DFT (r2SCAN) gives MgCu2S2 (P-4m2) a formation energy of -0.70 eV atom⁻¹. DFT (LDA) gives B2Al5As5Sb2 (R3m) a formation energy of -0.21 eV atom⁻¹. DFT-PBE gives rock-salt zirconium(III) nitride a formation energy of -1.97 eV atom⁻¹. As measured, it has a formation enthalpy of -87 kcal/mol (298 K). DFT-PBE predicts that ScYO3 (C2/m) (remark: doubtful: it includes the strain energy of another functional's geometry) has a formation energy of -3.47 eV atom⁻¹. PET-OMat-S (machine-learned potential) gives WC (P63mc) a formation energy of 0.48 eV atom⁻¹. Measurements on WC (P-6m2) find a formation enthalpy of -40.166 kJ/mol (298 K). MACE-MPA-0 (machine-learned potential) predicts that In2AlAs3 (Imm2) has a formation energy of -0.31 eV atom⁻¹. DFT (r2SCAN) gives Mg8S4Se3Te (P3m1) a formation energy of -1.48 eV atom⁻¹. DFT-PBEsol predicts that CdPbP2 (R3m) has a formation energy of 0.14 eV atom⁻¹. MACE-MPA-0+D3(BJ) (machine-learned potential) predicts that LaSi2NbO8 (I-4m2) has a formation energy of -2.97 eV atom⁻¹. DFT-PBEsol predicts that GaAlNP (P-6m2) (remark: doubtful: it includes the strain energy of another functional's geometry) has a formation energy of 0.05 eV atom⁻¹. WC predicts that GePb7 (P-43m) (remark: doubtful: it includes the strain energy of another functional's geometry) has a formation energy of 0.33 eV atom⁻¹. RPBE gives MgAu2PbSn2 (R3m) (remark: doubtful: it includes the strain energy of another functional's geometry) a formation energy of -0.22 eV atom⁻¹. DFT (LDA) gives ReVS4 (P-6m2) (remark: doubtful: it includes the strain energy of another functional's geometry) a formation energy of -0.80 eV atom⁻¹. WC gives V2SbAsS6 (Cm) (remark: doubtful: it includes the strain energy of another functional's geometry) a formation energy of -0.57 eV atom⁻¹. DFT-PBE gives HfZr2TaN4 (P3m1) a formation energy of -1.52 eV atom⁻¹. DFT-PBEsol predicts that VNbCN (P3m1) has a formation energy of -0.86 eV atom⁻¹. DFT (r2SCAN) predicts that Co4InGe3 (R3) (remark: doubtful: it includes the strain energy of another functional's geometry) has a formation energy of 0.04 eV atom⁻¹. DFT-PBEsol gives Co4NiPtCu2 (P2/m) a formation energy of 0.10 eV atom⁻¹. PET-OMAD-S+D3(BJ) (machine-learned potential) predicts that Mg3STe2 (P3m1) has a formation energy of -0.95 eV atom⁻¹. DFT (r2SCAN) predicts that NiAs-type SnCu (remark: doubtful: it includes the strain energy of another functional's geometry) has a formation energy of 0.01 eV atom⁻¹. rSCAN gives GeHf3O8 (Cmmm) (remark: doubtful: it includes the strain energy of another functional's geometry) a formation energy of -3.24 eV atom⁻¹. DFT-PBE gives Sr2SnTiO6 (I4/m) a formation energy of -2.66 eV atom⁻¹. PBEsol+D3(BJ) gives CdMg4S4Te (R3m) a formation energy of -1.20 eV atom⁻¹. PW91 predicts that AlSbO2Se2 (Cmmm) (remark: doubtful: it includes the strain energy of another functional's geometry) has a formation energy of -0.93 eV atom⁻¹. DFT-PBEsol gives Ta3Nb3C4 (P3m1) a formation energy of -0.42 eV atom⁻¹. PET-OMAD-S (machine-learned potential) gives Au2Ag3Pd3In2 (Pm) (Pm order with 58% unlike pairs) a formation energy of -0.08 eV atom⁻¹. DFT-PBE predicts that MnCoPtNi (Pmmm) has a formation energy of -0.16 eV atom⁻¹. DFT (r2SCAN) predicts that TaNb2P3 (C2/m) has a formation energy of -0.66 eV atom⁻¹. MACE-MPA-0 (machine-learned potential) gives ScCu2InO4 (P-3m1) a formation energy of -1.89 eV atom⁻¹. SevenNet-0 (machine-learned potential) predicts that HfSi2C3 (P3m1) has a formation energy of -0.20 eV atom⁻¹. DFT-PBE gives CdHgZn6S8 (P3m1) (remark: doubtful: it includes the strain energy of another functional's geometry) a formation energy of -0.67 eV atom⁻¹. RPBE gives CsCl-type CoTi a formation energy of -0.38 eV atom⁻¹. Experiment gives it a formation enthalpy of -82.6 kJ/mol, or -0.428 eV/atom (298 K, direct synthesis calorimetry).